Simulation summary

Compound  Symmetry  Case  Method  Result
KN3Si2  Pbcn  -  r2SCAN  crystal density 3.40 g cm⁻³; signed distance to the hull of all other phases (positive above) 20 meV/atom; cohesive energy of the solid 5.21 eV/atom
B2HfNiO6  R-3  -  PBE  largest atomic magnetic moment 1.61 Bohr magnetons; magnetization 0.00 T; energy of the lowest non-ferromagnetic order relative to the ferromagnetic state -4 meV per magnetic atom
SrGdBi  I4/mmm  -  r2SCAN+rVV10  B0 40 GPa
EuNi2Ge2 (europium nickel germanide)  I4/mmm  -  PBE  largest atomic magnetic moment 6.65 Bohr magnetons; magnetization 0.00 T; Fermi-level spin polarization magnitude 0.0 %; energy of the lowest non-ferromagnetic order relative to the ferromagnetic state -10 meV per magnetic atom
H6N2P4S4  P1  -  r2SCAN+rVV10  formation energy from the elements -0.2 eV/atom
MgGa2Se4  I-4  -  a Pourbaix diagram (r2SCAN+rVV10, with tabulated energies of ions and oxides)  maximum percentage of non-O, non-H atoms lost to dissolution or gas evolution at pH 1 from −0.7 to 0.7 V 100 %; volume ratio of oxygen-containing solid products to the parent phase at its least stable potential between −0.7 and 0.7 V at pH 1 0.0; largest thermodynamic driving force for aqueous decomposition at pH 1 over the −0.7 to 0.7 V potential window 1.20 eV/atom
Na3CuFeO4 (sodium copper iron oxide)  C2221  -  r2SCAN  theoretical band gap Eg 0.6 eV
LiCoAlH5 (lithium cobalt aluminum hydride)  P4/nmm  -  HSE06  theoretical band gap Eg 0.7 eV
trirutile O6Ta2V  -  -  PBE  crystal density 8.03 g cm⁻³; signed distance to the hull of all other phases (positive above) 13 meV/atom; cohesive energy of the solid 7.12 eV/atom
Cs2AgCl4 (cesium silver chloride)  I4/mmm  -  HSEsol  largest atomic magnetic moment 0.40 Bohr magnetons; magnetization 0.05 T
Sc2SnB2 (scandium tin boride)  P-6m2  no spin  PBE  crystal density 5.06 g cm⁻³; cohesive energy of the solid 5.50 eV/atom; total DOS at the Fermi energy 0.66 per eV per atom
SrBiSe2F  P4/nmm  -  HSE06+D3  total magnetic moment per atom 0.0 μB/atom